First-principles data

alpha-lithium metaborate by r2SCAN meta-GGA -> volume 9 Å³/atom; vs observed: volume = 9.26 Å³/atom (diffraction)